Calculated properties

At the HSEsol level, monoclinic CdAlSiN3 in Cc shows a calculated VBM–CBM gap of 3.28 eV. At the r²SCAN level, tetragonal HgZn(SeCN)4 in I-4 shows a calculated VBM–CBM gap of 2.63 eV. Experiment gives CdAl2S4 (I-4) a band gap of 4.2 eV (tetragonal, approximate). According to an optimally tuned hybrid with spin-orbit coupling, defect chalcopyrite cadmium thioaluminate has a calculated VBM–CBM gap of 4.85 eV. When MnBr2 (P-3m1) is measured, the band gap is 5.1 eV (film, 2 layers, 1.7 K, scanning tunnelling spectroscopy). According to HSE06, trigonal manganese(II) bromide (MnBr2) in P-3m1 has a calculated VBM–CBM gap of 4.57 eV. At the r2SCAN+rVV10 level, orthorhombic BaAu2SnTe4 in I222 shows a calculated VBM–CBM gap of 0.08 eV. According to HSE06, rhombohedral CdPt(BO3)2 in R-3 has a calculated VBM–CBM gap of 4.14 eV. At the r²SCAN level, trigonal MnInGaS4 in P3m1 shows a calculated VBM–CBM gap of 0.00 eV. At the HSE06 level, hexagonal Ba2CdO2S in P63mc shows a calculated VBM–CBM gap of 3.41 eV. According to an optimally tuned hybrid with spin-orbit coupling, tetragonal tungsten oxytrichloride (WOCl3) in P-421m has a calculated VBM–CBM gap of 2.05 eV. According to r²SCAN, monoclinic AcNi2Sn2 in P21/m has a calculated VBM–CBM gap of 0.00 eV. According to r²SCAN, tetragonal PbGeF8 in I41/amd has a calculated VBM–CBM gap of 2.83 eV. According to r²SCAN, RbInH in R-3m has a calculated VBM–CBM gap of 0.00 eV. According to HSE06, CsSrCl3 in Pnma has a calculated VBM–CBM gap of 6.65 eV. According to r2SCANh, monoclinic hafnium molybdate in C2/c has a calculated VBM–CBM gap of 4.20 eV. At the HSE06 level, trigonal BaPb2Cl6 in P31c shows a calculated VBM–CBM gap of 4.38 eV. At the HSEsol level, Li2GaAlS4 in I-4 shows a calculated VBM–CBM gap of 4.39 eV.